{"formula": "tetragonal TiGe2", "sg": "I4/mmm", "xc": "WC", "formation energy [eV per atom]": -0.34}
{"formula": "orthorhombic CSe2", "sg": "Pbcn", "case": "at 6 GPa", "xc": "r2SCAN+rVV10", "computed band gap [eV]": 1.03}
{"formula": "triclinic Sc2InGa2N5", "sg": "P-1", "case": "P-1 order with 56% unlike pairs", "xc": "DFT (PBEsol)", "energy relative to the C2/m order [meV/atom]": -1.038}
{"formula": "tetragonal BaMn2Ge2", "sg": "I4/mmm", "case": "+2% biaxial strain in the (001) plane", "xc": "DFT (r2SCAN)", "density of states within about 0.2 eV of the Fermi level [states/eV per atom]": 0.573, "spin polarisation near the Fermi level [%]": -3.07, "largest spin moment on one atom [μB]": 3.269, "measured": "unstrained BaMn2Ge2 (I4/mmm): ordered moment 3.66 μB (for Mn, 2 K, neutron powder diffraction)"}
{"formula": "cubic Pt7Pb", "sg": "Fm-3m", "case": "+1% biaxial strain in the (110) plane", "xc": "SevenNet-0 (machine-learned potential)", "energy relative to the unstrained cell [meV/atom]": 1.647, "mean in-plane stress, positive in tension [GPa]": 1.629}
{"formula": "SrCa2Te3", "sg": "C2/c", "xc": "DFT (r2SCAN)", "remark": "doubtful", "mean electron effective mass [electron masses]": 0.36}
{"formula": "cubic RhRu7", "sg": "Fm-3m", "xc": "revTPSS", "density of states within about 0.2 eV of the Fermi level [states/eV per atom]": 0.985}
{"formula": "orthorhombic BaAu2VSe4", "sg": "I222", "case": "no spin", "xc": "hybrid DFT (HSE06)", "remark": "doubtful: it includes the strain energy of another functional's geometry", "energy relative to the ferromagnetic start [meV per V atom]": 855.9}